Simulation summary

Q: What does PBE give for Ti₃B₈ in C2/m?
A: The formation energy per atom is -0.81 eV atom⁻¹.

Task: estimate the GW (G0W0@HSE06) result for CsZnScS₃ in Cmcm (start: HSE06).
Answer: calculated E_gap 4.07 eV

Task: estimate the PET-OMat result for Mn₅O₈(OH)₂ in Cm.
Answer: isochore slope dP/dT at 300 K computed with a machine-learned force field 3.28 MPa/K

Q: What does r2SCAN+rVV10 give for KSiO(OH)₃ in R3?
A: The magnetic moment per atom is 0.00 μ_B/atom.

Q: What does r2SCAN+U give for Ba₂La₂NiTe₂O₁₂ in R3̄?
A: The volume is 13.7 Å³/atom.

Task: estimate the r²SCAN result for WNi₂B₂ in Cmmm.
Answer: magnetic moment per atom 0.00 μ_B/atom

Task: estimate the PBE result for CaZrN₂ in I4₁/amd.
Answer: formation energy per atom -1.43 eV atom⁻¹

Task: estimate the r2SCAN+U result for 3R-AgNiO₂.
Answer: formation energy per atom -0.76 eV atom⁻¹

Q: What does r2SCAN+rVV10 give for Gd(NH₂)₃ in R3̄c?
A: The volume is 9.1 Å³/atom.

Q: What does r2SCAN+U+rVV10 fit to orders, mean field give for RbMnBr₃ in Pm3̄m?
A: The T_N^MF (total-energy mapping) is 119 K.

Q: What does r2SCAN+rVV10 give for NaBSe3 in Cc (no spin)?
A: The volume is 22.5 Å³/atom.

Task: estimate the r2SCAN+U result for Li₂FeSiO₄ in I2₁2₁2₁.
Answer: ρ 3.09 g/cm³ and energy relative to competing phases 24 meV per atom

Task: estimate the HSE06 result for ZrTiSe₄ in P2/m.
Answer: calculated direct band gap 0.63 eV

Q: What does r2SCAN+U+rVV10 give for TlNiCl₃ in Pm3̄m?
A: The magnetic moment per atom is 0.00 μ_B/atom.

Task: estimate the r2SCAN+U result for Fr₂BeVF₆ in Pmc2₁.
Answer: calculated direct band gap 2.40 eV

Task: estimate the r²SCAN result for Ca₂C₃ in C2/m.
Answer: formation energy per atom -0.26 eV atom⁻¹

Task: estimate the HSE06 result for Cs₃Lu₇Se₁₂ in Pnnm.
Answer: calculated E_gap 2.23 eV

Task: estimate the r2SCAN+rVV10 result for Be4P2Se in I-4m2.
Answer: ρ 2.96 g/cm³, energy relative to competing phases 8 meV per atom and cohesive energy 4.12 eV atom⁻¹

Task: estimate the r2SCAN+U, with Eu²⁺ and U = 5 eV result for EuAsO₂I in Cmcm.
Answer: r2SCAN+U bandgap with 4f electrons treated as valence 2.24 eV

Task: estimate the HSE06 result for Mg₄Mn₂TiO₈ in I4/mmm.
Answer: volume 10.5 Å³/atom

Q: What does PBE give for MgTiN2 in R-3m?
A: The shear modulus G is 152.9 GPa and the tensile modulus is 366 GPa.

Q: What does r²SCAN give for K₂CuZnTe₄ in I4̄m2?
A: The magnetic moment per atom is 0.00 μ_B/atom.

Q: What does r2SCAN+rVV10 give for KRhO2 in R-3m?
A: The magnetic moment per atom is 0.00 μ_B/atom.

Q: What does r²SCAN give for Tb₂SeS₃ in Cc (remark: 4f levels left out)?
A: The calculated E_gap is 0.00 eV.

Q: What does diffusion Monte Carlo on cohesion (with LDA's fixed nodes) give for MgB₂C₂ in Pnnm?
A: The diffusion Monte Carlo cohesive energy is 5.97 eV atom⁻¹.

In experiments on Y2Si2O7 (C2/m), the density is 4.05 g/cm³ (keiviite, monoclinic, thortveitite group).
Task: estimate the r²SCAN result for β-Y₂Si₂O₇.
Answer: ρ 4.01 g/cm³, energy relative to competing phases -23 meV per atom and cohesive energy 6.91 eV atom⁻¹

Task: estimate the r2SCAN+U result for TlMnO(PO4) in Pnma.
Answer: volume 13.7 Å³/atom

In the lab, CdI2 (P3m1) shows a volume of 35.47 Å³/atom (diffraction).
Q: What does HSE06+D3 give for 2H-CdI2 in P-3m1?
A: The volume is 34.2 Å³/atom.

Task: estimate the HSE06 result for Lu₃ZnGa₃Si₂O₁₄ in P321.
Answer: calculated direct band gap 4.83 eV, ρ 6.71 g/cm³ and energy relative to competing phases 120 meV per atom

Task: estimate the r²SCAN result for K2Mn(SeO3)2 in R-3m.
Answer: ρ 3.80 g/cm³ and cohesive energy 3.97 eV atom⁻¹

Task: estimate the r²SCAN result for La₂Tm₄O₉ in R3̄.
Answer: ρ 7.42 g/cm³ and energy relative to competing phases 136 meV per atom

Q: What does r²SCAN give for KRuO3 in Cmcm?
A: The magnetic moment per atom is 0.00 μ_B/atom.